ZnScS₂ (space group R3̄m)
functional: LDA
formation energy from the elements: -1.37 eV per atom

LaLu₃S₄F₄ (space group Imm2)
functional: PBEsol
remark: without LO-TO splitting
top zone-centre optical mode: 418 1/cm

GaAl₂P₂Sb (space group I4̄m2), ε_biax = +3% in the (001) plane, all other strains zero
functional: PBEsol+D3(BJ)
computed band gap: 1.02 eV

SrCa₅P₃At₃ (space group Cm)
functional: PBEsol
static dielectric constant: 12.9

Al₃As₂Sb (space group P3m1)
functional: LDA
hole eff. mass (directional harmonic avg.): 0.265 m₀

MgZr₃N (space group Pm3̄m)
functional: r2SCAN
N(E) within ~0.2 eV of EF: 0.447 states/eV per atom
Hill-averaged shear modulus GH: 70.27 GPa
aggregate Young's modulus Y (VRH): 179.3 GPa
second-order elastic constant C11: 225.2 GPa
second-order elastic constant C12: 87.20 GPa
second-order elastic constant C44: 71.13 GPa

Li₂ZrSe₃ (space group C2/m)
functional: evGW0@r2SCAN
computed band gap: 2.04 eV

Ag2TlGaO4 (space group P-3m1)
functional: HSE06
Hill-averaged shear modulus GH: 28.05 GPa
aggregate Young's modulus Y (VRH): 78.30 GPa
second-order elastic constant C11: 160.5 GPa
second-order elastic constant C12: 88.80 GPa
second-order elastic constant C13: 82.98 GPa
second-order elastic constant C33: 352.2 GPa

Zn₂SnGeAs₄ (space group I4̄)
functional: PET-OMat-S (machine-learned potential)
compression modulus: 54 GPa

B₄N₂PAs (space group Pmm2)
functional: r2SCAN
crystal density: 4.031 g/cc
average nearest-neighbor distance: 1.758 Å
cell parameter a: 2.946 Å
b: 5.891 Å
c lattice constant: 4.205 Å
B-site bond distance averaged over the first neighbor shell: 1.797 Å

ScZn2 (space group P-62m)
functional: r2SCAN
electron-phonon resistivity at 300 K: 32.2 μΩ·cm

Sc₂H₂ClBr₃ (space group P3m1)
functional: LDA
compression modulus: 41 GPa

Mo₄GaGe (space group P4/mmm)
functional: MACE-MPA-0 (machine-learned potential)
second-order elastic constant C44: 81.48 GPa
Poisson's ratio (Hill): 0.342
polycrystalline longitudinal sound velocity: 5.852 km/s
aggregate shear-wave velocity VS: 2.867 km/s
Debye temperature ΘD from the average sound velocity: 386.3 K

scheelite-type RbTcO4 (space group I41/a)
functional: LDA
volume per atom: 16.9 Å^3/atom
measured: volume 18.70 Å³/atom (diffraction)

Si₂GeSn (space group R3m), under 2 GPa
functional: GFN1-xTB (tight binding)
volume per atom: 23.9 Å^3/atom

CaBe₂PAs (space group I4mm)
functional: HSEsol
computed band gap: 1.21 eV

LaYCuZn (space group F4̄3m), constrained to the LaYAgZn lattice
functional: PBEsol+SOC
computed band gap: 0.00 eV

VH (space group Cccm)
functional: r2SCAN
electron-phonon resistivity at 300 K: 12.2 μΩ·cm

In₄SiGe₃O₁₄ (space group R3̄m)
functional: r2SCAN
crystal density: 6.842 g/cc
average nearest-neighbor distance: 1.912 Å
cell parameter a: 6.859 Å
c lattice constant: 16.61 Å
mean interatomic distance between silicon and its 6 nearest neighbouring atoms: 1.793 Å
mean interatomic distance between germanium and its 6 nearest neighbouring atoms: 1.886 Å

CaF2-type NiSi₂, ε_biax = +2.25% in the (110) plane, all other strains zero
functional: optPBE-vdW
lowest zone-center optical phonon frequency (negative if imaginary): 249.2 1/cm

CaZn3Se4 (space group Pm)
functional: r2SCAN
formation energy from the elements: -1.07 eV per atom

Zn₂LaCu (space group F4̄3m)
functional: LAK
formation energy from the elements: -0.20 eV per atom

YCuSn (space group P4/nmm)
functional: r2SCAN-L
formation energy from the elements: -0.59 eV per atom

Cu2GaAlSe4 (space group I-42m)
functional: PBEsol
remark: doubtful: the gap is so narrow that the bands may be inverted
hole eff. mass (directional harmonic avg.): 0.123 m₀